Formula & Symmetry & System & Functional & Volume [Å³ per atom] & experiment \\
\hline
orthorhombic HfZrGe$_4$ & Amm2 & (1,1) superlattice & PET-MAD-S 1.6 (machine-learned potential) & 18.0 & - \\
SrCaMo2O8 & P-1 & 2 + 2 superlattice & DFT-PBEsol & 13.5 & - \\
wurtzite HgTe & - & - & HSE12 & 35.0 & HgTe (F-43m): volume = 33.85 Å³/atom (diffraction) \\
cubic perovskite SrTiO$_3$ & - & - & SOGGA & 11.8 & volume = 11.85 Å³/atom (diffraction) \\
cubic HoOH & F-43m & - & MACE-MPA-0 (machine-learned potential) & 11.7 & - \\
2H-CuGaO2 & P63/mmc & - & DFT-PBEsol & 10.9 & CuGaO2 (R-3m): volume = 11.32 Å³/atom (diffraction) \\
SiGeSe2S2 & P1 & 1 + 1 superlattice & PET-MAD-S 1.6+D3(BJ) (machine-learned potential) & 25.4 & - \\
orthorhombic KAgBr$_2$ & Pmmm & (3,3) superlattice & DFT (LDA) & 26.9 & - \\
α-cristobalite SiO2 & P41212 & - & DFT-HSE06 & 15.2 & volume = 14.27 Å³/atom (296 K, diffraction) \\
orthorhombic ScInN$_2$ & Pmm2 & (3,3) superlattice & DFT-r2SCAN & 15.1 & - \\
trigonal Ru$_3$As$_2$ & P-3m1 & - & DFT-PBEsol & 15.0 & - \\
orthorhombic HgRu$_2$P & Cmcm & - & PET-OMat-S (machine-learned potential) & 15.8 & - \\